In experiments on unstrained NaAlSi2O6 (C2/c), the volume is 10.04 Å³/atom (232 K, diffraction). According to DFT-PBE, jadeite (NaAlSi<sub>2</sub>O<sub>6</sub>) in C2/c (biaxially strained by -1.5% in the (001) plane) has a V/N of 10.2 Å3/atom.